PdFeOTe (P4/nmm, No. 129), pressure: 1.5 GPa
functional: PBEsol+SOC
calculated electronic band gap: 0.00 eV

Ca4As2ClBr (P2/m)
functional: SevenNet-l3i5 (machine-learned potential)
compression modulus: 37 GPa

Y2PtGa (Amm2)
functional: r2SCAN
D(E) averaged from about 0.4 eV below to about 0.4 eV above E_F: 0.704 states/eV per atom
ω_max(Γ) of the simulation cell: 194.9 cm^-1

Ni₄Ag (R3̄m, No. 166)
functional: PBEsol+DMFT
maximum dynamically screened moment of a d shell in the paramagnetic state: 0.357 Bohr magnetons
largest unscreened (instantaneous) d-shell local moment: 1.044 Bohr magnetons
quasi-particle mass in units of the bare band mass: 2.499

CaRuN (P4₂/mmc, No. 131)
functional: LDA
D(E) averaged from about 0.2 eV below to about 0.2 eV above E_F: 0.538 states/eV per atom

HfCuAl (Immm)
functional: HSE06
D(E) averaged from about 0.2 eV below to about 0.2 eV above E_F: 0.522 states/eV per atom

ZrAuRh (I4mm, No. 107)
functional: HSE06
calculated electronic band gap: 0.00 eV

KLaPbF₆ (P3, No. 143)
functional: r2SCAN
remark: without LO-TO splitting
maximum zone-center phonon frequency (no LO-TO splitting): 399 cm^-1

HgGePAs (I2₁2₁2₁, No. 24), cell parameters taken from CdGePAs
functional: r2SCAN
average nearest-neighbour interatomic distance: 2.429 Å
avg. NN distance at the Hg site (4 neighbors): 2.600 Å

Ca4S3Se (Pm-3m)
functional: PBEsol
ΔE_f: -2.17 eV atom⁻¹

MgCu₂GeSe₄ (I4̄2m, No. 121), [001] axis strained uniaxially by +1.5%
functional: HSE06
calculated electronic band gap: 1.27 eV

F (C2/m), at 3 GPa
functional: HSE06+D3
min. optical phonon freq. at Γ (imag. as negative): 85.33 cm^-1

K₂CaMgAs₂ (P4̄m2, No. 115)
functional: HISS
remark: without LO-TO splitting
maximum zone-center phonon frequency (no LO-TO splitting): 260 cm^-1

SrThCl₆ (R3̄, No. 148), shear strain of +2.25% between the [112̄0] and [0001] directions
functional: r2SCAN
min. optical phonon freq. at Γ (imag. as negative): 51.08 cm^-1
average ε_∞: 2.764
orientationally averaged refractive index in the long-wavelength limit: 1.663

ordered VS₁.₅Te₀.₅ (P3m1, No. 156), cell parameters taken from Ge₂S₃Te
functional: rVV10
total magnetic moment per atom: 0.36 Bohr magnetons per atom

NbIr₃ (P6₃/mmc, No. 194)
functional: OFR2
D(E) averaged from about 0.2 eV below to about 0.2 eV above E_F: 0.358 states/eV per atom

Sc₃Pt₂Al (Immm, No. 71)
functional: r2SCAN+SOC
cell volume per atom: 18.9 Å^3/atom

Ge2Si (Imm2)
functional: PET-OMat-S (machine-learned potential)
cell volume per atom: 22.5 Å^3/atom

MnNiCu₂ (I4/mmm, No. 139), cell parameters taken from MnPtCu₂
functional: HSE06
min. optical phonon freq. at Γ (imag. as negative): 137.0 cm^-1

HfSi₅C₆ (R3, No. 146)
functional: PBEsol
hole conductivity effective mass (directional harmonic mean): 1.046 mₑ
Hill-averaged shear modulus G_H: 124.8 GPa
Hill-averaged Young's modulus: 310.3 GPa
elastic modulus C11: 392.4 GPa
elastic modulus C12: 154.8 GPa

K2SnH6 (Fm-3m)
functional: HSE06
ΔE_f: 0.00 eV atom⁻¹

Ga₄AlNAs₄ (R3m, No. 160)
functional: HSE06
calculated electronic band gap: 0.00 eV

MgLa2GeO6 (R-3), +2% uniaxial strain along [11-20]
functional: PBEsol+D3(BJ)
calculated minimum direct band gap: 4.004 eV

Nb₆MoW₂Pt₃ (Immm, No. 71)
functional: r2SCAN
ΔE_f: -0.20 eV atom⁻¹

LuSH (P6̄m2, No. 187), cell parameters taken from YSH
functional: r2SCAN
average nearest-neighbour interatomic distance: 2.395 Å
avg. NN distance at the Lu site (3 neighbors): 2.162 Å

PbNb2O6 (C2/m)
functional: LDA
ΔE_f: -2.71 eV atom⁻¹

Cu₂HgIn₂Se₄S (Cm, No. 8)
functional: PET-OMAD-S (machine-learned potential)
Hill-averaged shear modulus G_H: 19.19 GPa
Hill-averaged Young's modulus: 51.94 GPa
ω_max(Γ) of the simulation cell: 289.3 cm^-1
enthalpy of mixing ΔH_mix from the Cm end members Cu₂HgIn₂S₅ and Cu₂HgIn₂Se₅: -1.094 meV per atom
Poisson's ratio (Voigt–Reuss–Hill average): 0.353
isotropic aggregate V_P: 3.689 km s⁻¹

BiPO4 (Cmcm)
functional: MACE-MPA-0 (machine-learned potential)
cell volume per atom: 13.8 Å^3/atom
observed: BiPO4 (P21/m): volume = 13.44 Å³/atom (diffraction)

Y₃PdAg₂ (P4/mmm, No. 123), pressure: 0.5 GPa
functional: HSE06
D(E) averaged from about 0.2 eV below to about 0.2 eV above E_F: 0.642 states/eV per atom

CaGeP2 (I-42d)
functional: DSH
calculated electronic band gap: 1.66 eV

TiTaWGa (F4̄3m, No. 216)
functional: r2SCAN
remark: doubtful
mean Fermi velocity ⟨v_F⟩: 1.893 10⁵ m/s

Zr₂Te₃SeCl₄ (Cm, No. 8), shear strain of +3% between the [100] and [010] directions
functional: HSE06
min. optical phonon freq. at Γ (imag. as negative): 53.30 cm^-1